DFT results

* La2 Li1 Nb1 O6 (space group #14), +1% biaxial strain in the (001) plane: MACE-MPA-0 (machine-learned potential) volume 13 Å^3/atom
* AgMnInSe3 (space group P1): PBEsol volume 26 Å^3/atom
* Ca1 Ge2 Zn1 (space group #166): PBEsol volume 21 Å^3/atom
* Mg3Cd3SeTe5 (space group P3m1): PET-MAD-S 1.6 (machine-learned potential) volume 33 Å^3/atom
* Pt1 V2 (space group #69): rev-vdW-DF2 volume 14 Å^3/atom
* Ag1 Al1 Mg2 Te4 (space group #121), at 1.5 GPa: PBEsol volume 31 Å^3/atom
* silica (space group #33): PET-MAD-S 1.6 (machine-learned potential) volume 15 Å^3/atom; vs measured: SiO2 (P3221): volume 13.03 Å³/atom (diffraction)
* ZrNbRuC (space group P-6m2): PBEsol volume 14 Å^3/atom
* Cu2 Zn1 Zr1 (space group #225): PET-OMAD-S (machine-learned potential) volume 14 Å^3/atom; vs measured: volume 14.75 Å³/atom (diffraction)
* C1 Ga1 Ta1 Ti1 (space group #164), +3% biaxial strain in the (0001) plane: MACE-MPA-0 (machine-learned potential) volume 15 Å^3/atom
* Au3 Li1 Y4 (space group #123), -2.4% biaxial strain in the (001) plane: LDA volume 22 Å^3/atom
* niobium diphosphide (space group #12), +3.6% uniaxial strain along [010]: r2SCAN volume 16 Å^3/atom
* L12 TiIr3 (space group Pm-3m): vdW-DF-C09 volume 14 Å^3/atom; vs measured: volume 14.36 Å³/atom (diffraction)
* Au3 O2 (space group #166): SCAN+rVV10 volume 16 Å^3/atom
* SnGeS2 (space group Cm): vdW-DF-cx volume 22 Å^3/atom
* ordered YSe₀.₅S₀.₅ (space group #160): r2SCAN+rVV10 volume 22 Å^3/atom